Simulation summary

compound & symmetry & case & theory & remark & result & measured \\
\hline
monoclinic hafnium titanate (HfTiO₄) & C2/m & - & GGA-PBEsol & - & shortest nearest-neighbor distance 1.883 Å & - \\
monoclinic Al₃GaTi₂Zr₂ & P2/m & - & GGA-PBEsol & - & electronic density of states near the Fermi level (within about 0.4 eV) 0.803 states/eV per atom & - \\
titanium (Ti) & - & thin film exposing the (101̄0) face, thickness ~10 Å, Al replacing the outermost Ti atoms & GGA-PBEsol & - & electronic density of states near the Fermi level (within about 0.2 eV) 1.271 states/eV per atom & - \\
rhombohedral Al₂AsSb & R3m & neutral H interstitial defect, relative to the pure elements, supercell of 28 atoms & PBEsol+D3 & doubtful: it includes the strain energy of another functional's geometry & formation energy E_f 1.1 eV & - \\
BiSbTe₃ & - & neutral Bi-on-Te antisite (next to 3 Bi and 3 Sb) in a sheet, 20-atom host supercell & SCAN & doubtful: the moment doesn't fit the electron count, so bands are partly filled on this k-mesh & net spin magnetisation per cell 0.778 μ_B; largest local magnetic moment (spin contribution) 0.114 μ_B & - \\
cubic Zn₄S₃O & P4̄3m & - & GGA-PBEsol & - & average volume per atom 17 A^3/atom & - \\
hexagonal AlTa & P6̄m2 & (112̄0) facet, 7.3 Å thick & r²SCAN & - & WF 3.9 eV & - \\
monoclinic Ge₄SSeTe₂ & Pm & - & DFT-LDA & - & calculated energy gap 0.2 eV & - \\
tetragonal Al₃CuLa & I4mm & (100) facet, 6.5 Å thick & GGA-PBE & - & mean nearest-neighbour distance 2.625 Å; film thickness t from the outermost nuclear positions 4.510 Å; shortest nearest-neighbor distance 2.350 Å & - \\
orthorhombic calcium zirconate (CaZrO₃) & Imma & - & SevenNet-l3i5 (machine-learned potential) & - & bulk elastic modulus 153 GPa & CaZrO3 (Pnma): bulk modulus 154 GPa (high-pressure diffraction) \\
2H-tungsten diselenide & - & neutral vacant W site, 24-atom host supercell & r²SCAN & doubtful: the moment doesn't fit the electron count, so bands are partly filled on this k-mesh & net spin magnetisation per cell 1.868 μ_B; largest local magnetic moment (spin contribution) 0.241 μ_B & - \\
orthorhombic lead bromide (PbBr₂) & Cmce & two-dimensional crystal, 2 monolayers & rev-vdW-DF2 & - & mean nearest-neighbour distance 3.052 Å; out-of-plane distance between the outermost atoms 9.941 Å; average layer-to-layer distance 6.530 Å & - \\
orthorhombic NiCoB₂ & Amm2 & (010) facet, 4.3 Å thick & GGA-PBEsol & - & calculated energy gap 0.0 eV & - \\
monoclinic Al₂ScInO₆ & P2₁/c & (001) facet, 5.1 Å thick & SevenNet-l3i5 (machine-learned potential) & - & surface energy σ 0.9 J/m² & - \\
trigonal Ir₂RuSi₆ & P3̄m1 & neutral vacant Ir site, 36-atom host supercell & GGA-PBEsol & - & electronic density of states near the Fermi level (within about 0.4 eV) 0.353 states/eV per atom & - \\
Ti2CGe MAX phase & P63/mmc & neutral Ti vacancy, 32-atom cell, from the pure elements & r²SCAN & doubtful & formation energy E_f 4.6 eV & - \\